Computed values

## BaSrZrTiO6 [I-4]
SevenNet-l3i5 (machine-learned potential) results
remark: without LO-TO splitting
highest-frequency Γ mode without LO–TO splitting: 777 1/cm

## tellurium-I, +0.5% biaxial strain in the (10-10) plane
SevenNet-0+D3(BJ) (machine-learned potential) results
remark: doubtful; without LO-TO splitting
highest-frequency Γ mode without LO–TO splitting: 123 1/cm
measured: unstrained Te (trigonal, P3121): highest zone-centre phonon = 140 cm⁻¹ (300 K, Raman scattering)

## Cu4AgCo [R-3m, No. 166]
MACE-MPA-0 (machine-learned potential) results
remark: doubtful: it relaxed to a cell whose proportions differ from the given one's by over 8%; without LO-TO splitting
highest-frequency Γ mode without LO–TO splitting: 232 1/cm

## zinc-blende GaAs [F-43m], +1% uniaxial strain along [110]
SevenNet-0 (machine-learned potential) results
remark: without LO-TO splitting
highest-frequency Γ mode without LO–TO splitting: 217 1/cm
measured: unstrained GaAs (F-43m): highest zone-centre phonon = 269 cm⁻¹ (far-infrared ellipsometry)

## palladium diphosphide [C2/c, No. 15], +1% biaxial strain in the (001) plane
PBEsol results
remark: without LO-TO splitting
highest-frequency Γ mode without LO–TO splitting: 453 1/cm

## titanium aluminide [Pm-3m, No. 221], on the lattice of ScAl
PET-OMat-S (machine-learned potential) results
remark: without LO-TO splitting
highest-frequency Γ mode without LO–TO splitting: 225 1/cm

## antiperovskite AlTi3N, -3% uniaxial strain along [110]
MACE-MPA-0+D3(BJ) (machine-learned potential) results
remark: without LO-TO splitting
highest-frequency Γ mode without LO–TO splitting: 572 1/cm

## SnFCl [P4/nmm, No. 129]
PBE results
remark: without LO-TO splitting
highest-frequency Γ mode without LO–TO splitting: 275 1/cm

## CaC6 [Pm-3m]
MACE-MPA-0 (machine-learned potential) results
remark: without LO-TO splitting
highest-frequency Γ mode without LO–TO splitting: 1318 1/cm
measured: CaC6 (stage-1 graphite intercalation compound, R-3m): highest zone-centre phonon = 1511 cm⁻¹ (Raman scattering)

## PtCo2VSi2 [P2_1/m, No. 11]
SevenNet-l3i5 (machine-learned potential) results
remark: without LO-TO splitting
highest-frequency Γ mode without LO–TO splitting: 394 1/cm

## Hf2SSe3 [P3m1, No. 156], +1% biaxial strain in the (0001) plane
PBE+D3(BJ) results
remark: without LO-TO splitting
highest-frequency Γ mode without LO–TO splitting: 296 1/cm

## Au5HBr4 [I4/mmm, No. 139]
r2SCAN+D3(BJ) results
remark: without LO-TO splitting
highest-frequency Γ mode without LO–TO splitting: 170 1/cm

## In4SbAs3 [P-43m]
BLYP results
remark: doubtful; without LO-TO splitting
highest-frequency Γ mode without LO–TO splitting: 174 1/cm

## cinnabar (HgS) [P3221], -0.75% biaxial strain in the (10-10) plane
PET-MAD-S 1.6+D3(BJ) (machine-learned potential) results
remark: without LO-TO splitting
highest-frequency Γ mode without LO–TO splitting: 338 1/cm
measured: unstrained HgS (P3121): highest zone-centre phonon = 342 cm⁻¹ (Raman and infrared spectroscopy)

## In5PAs4 [R3m, No. 160]
PBE+D3(BJ) results
remark: without LO-TO splitting
highest-frequency Γ mode without LO–TO splitting: 312 1/cm

## rock-salt InN [Fm-3m], +1.5% biaxial strain in the (001) plane
PBEsol results
remark: without LO-TO splitting
highest-frequency Γ mode without LO–TO splitting: 329 1/cm
measured: InN (F-43m): highest zone-centre phonon = 457 cm⁻¹ (film, Raman scattering)